When the (11-20) surface of Mg2CdZnO4 [P3m1] (5.0 Å film) is calculated with PBE+D3, the E_vac − E_CBM is 3.82 eV.
We ran rev-vdW-DF2 on a neutral interstitial H atom (H_i) in Sn6Ge5Si [P1] (24-atom cell) (remark: doubtful) and found that its D(E) averaged from about 0.4 eV below to about 0.4 eV above E_F is 0.161 states/eV per atom.
We ran GGA-PBEsol on the (11-20) surface of W2GeSi [P-6m2] (7.8 Å film) and found that its surface energy γ is 2.52 J m⁻².
When the (001) PtAs2 surface [C2/m] (5.5 Å film) is calculated with GGA-PBEsol, the mean distance to the closest neighbouring atom is 2.476 Å, the separation of the film's two opposite outermost atomic planes is 3.361 Å and the smallest interatomic separation is 2.471 Å.
When alpha-Ga2O3 [R-3c] is calculated with SevenNet-l3i5 (machine-learned potential), the cell volume per atom is 10.1 Å3/atom. In experiments on Ga2O3 (C2/m), the volume is 10.44 Å³/atom (273 K, diffraction).
When a sheet of WSeTe [P-3m1] (3 layers) is calculated with GLLB-SC, the calculated minimum direct band gap is 1.514 eV.
We ran WC on the (010) TiSi surface [Cmmm] (4.1 Å film) (remark: doubtful: it includes the strain energy of another functional's geometry) and found that its surface energy γ is 1.24 J m⁻².
We ran EAM (force field) on NiCoFe2 [Cmcm] (remark: doubtful: it relaxed to a cell whose proportions differ from the given one's by over 8%) and found that its lowest optical phonon frequency at Γ (imaginary shown as negative) is 73.07 cm^-1.